BaMnS3 (P63/mmc) / MACE-MPA-0 (machine-learned potential) / bulk elastic modulus 46 GPa
tetragonal ordered GaP0.75As0.25 (P-4m2), biaxially strained by -2.4% in the (001) plane / PBE+D3 (remark: without LO-TO splitting) / highest-frequency Γ mode without LO–TO splitting 385 1/cm
monoclinic ZrNiGe2Si2 (C2) / DFT-PBEsol / electronic density of states near the Fermi level (within about 0.2 eV) 0.555 states/eV per atom
monoclinic Mg2CdCaSe4 (Cm) / DFT-PBEsol / GH 9.15 GPa / Hill Young's modulus EH 25.64 GPa / Poisson's ratio (Hill) 0.401 / polycrystalline longitudinal sound velocity 3.839 km s⁻¹ / transverse elastic wave velocity in the polycrystal 1.563 km s⁻¹
tetragonal Na2TaNbO6 (P4/mmm), biaxially strained by -1.5% in the (001) plane / DFT-PBEsol / average volume per atom 12.0 Å^3/atom
monoclinic NiCu (C2/m), +2.4% uniaxial deformation along [010], cell otherwise fixed / EAM (force field) / total energy per atom referenced to zero strain 4.616 meV atom⁻¹ / axial stress under uniaxial loading (tensile positive) 5.074 GPa
Cs2PtC2 (P-3m1), -0.75% biaxial strain in the (10-10) plane / GLLB-SC (remark: doubtful) / mh* (harmonic average over directions) 0.529 m_e
rock-salt LaTe, biaxially strained by -0.75% in the (110) plane / WC / average volume per atom 32.8 Å^3/atom [measured: unstrained LaTe (Fm-3m): volume 33.22 Å³/atom (diffraction)]
tetragonal Zn3SeTe2 (I-4m2) / DFT-PBEsol / E_form -0.47 eV per atom
WC-type MoN (P-6m2), biaxially strained by +1.5% in the (0001) plane / PET-OMat-S (machine-learned potential) / lowest zone-center optical phonon frequency (negative if imaginary) 373.6 1/cm
orthorhombic Hf2GeO6 (Immm) / PBE0 / calculated smallest direct gap 3.320 eV
monoclinic PdAu4Cu3Sn4 (C2/m), pressurized to 1.5 GPa / DFT-r2SCAN / largest Au–ligand distance in the first coordination shell 2.944 angstrom / relative change in volume ΔV/V0 -1.372 %
zinc-blende Si0.5Ge0.5 / DFT (LDA) (remark: without LO-TO splitting) / highest-frequency Γ mode without LO–TO splitting 411 1/cm [measured: Si0.5Ge0.5 (diamond-type random alloy, Fd-3m): highest zone-centre phonon 490 cm⁻¹ (film, 300 K, Raman scattering)]
orthorhombic Eu2IrZn2Al9 (Cmcm) / PBE+U / average volume per atom 18.5 Å^3/atom
tetragonal Sr2GaNbO6 (P4/mmm) / DFT-PBE / average volume per atom 13.0 Å^3/atom
monoclinic Zr2WMoS8 (Pm), under biaxial strain of +3% in the (001) plane, other dimensions fixed / PBE+D3(BJ) / mean nearest-neighbour distance 2.464 angstrom / min. Zr–1NN distance 2.544 angstrom / largest Zr–ligand distance in the first coordination shell 2.640 angstrom
tetragonal Ca4AsBiO (I4mm) / DFT-PBE (remark: without LO-TO splitting) / highest-frequency Γ mode without LO–TO splitting 336 1/cm
LiCdCoF6 (C2/c) / PBE+U / E_form -2.54 eV per atom
cubic Ba2ZrSnO6 (Fm-3m) / DFT-PBEsol / calculated smallest direct gap 4.210 eV [measured: BaZr0.5Sn0.5O3 (alloy, Pm-3m): band gap 4.2 eV (UV-vis diffuse reflectance at room temperature)]
Ge3Si5 (Cmm2) / DFT-r2SCAN / largest Si–ligand distance in the first coordination shell 2.397 angstrom
monoclinic GeSi2N4 (P21/m), biaxially strained by -0.5% in the (100) plane / PBE0@PBE / calculated smallest direct gap 5.973 eV
tetragonal LaAl7N8 (P4/mmm) / DFT-PBEsol / electronic density of states near the Fermi level (within about 0.4 eV) 0.077 states/eV per atom
rhombohedral W3Mo3Co7 (R3m) / PET-OMat-S (machine-learned potential) / lowest zone-center optical phonon frequency (negative if imaginary) 81.30 1/cm
trigonal ordered MoS1.5Te0.5 (P3m1) / DFT (LDA) (remark: doubtful: it includes the strain energy of another functional's geometry) / E_form -0.85 eV per atom
trigonal GaAlPSb (P3m1) / PBE+D3 / lowest zone-center optical phonon frequency (negative if imaginary) 60.03 1/cm
hexagonal ordered Ba0.5Sr0.5Hg5 (P6/mmm) / revTPSS / electronic density of states near the Fermi level (within about 0.4 eV) 0.414 states/eV per atom
tetragonal SrLa2Cu2O6 (I4/mmm), -2% uniaxial strain parallel to [100] / DFT-PBEsol / average volume per atom 13.0 Å^3/atom
Ir4Cd (R-3m), +1.5% biaxial strain in the (0001) plane, other dimensions held / DFT-r2SCAN / electronic density of states near the Fermi level (within about 0.2 eV) 0.920 states/eV per atom / total energy per atom referenced to zero strain 14.25 meV atom⁻¹ / average in-plane stress (tensile positive) 9.705 GPa
PbSi3C2Ge2 (R3m) / DFT (LDA) / electronic density of states near the Fermi level (within about 0.2 eV) 0.207 states/eV per atom
hexagonal NaGaSeTe (P63mc), fixed InGaSeTe cell / PBE+D3 / electronic density of states near the Fermi level (within about 0.2 eV) 0.967 states/eV per atom
tetragonal InVO4 (I41/a) / PBE+U / electron band mass 1.11 m_e
BiNbSe4, sheet, +1.5% uniaxial strain in its plane, at right angles to a shortest lattice vector / SCAN / electron work function 5.66 eV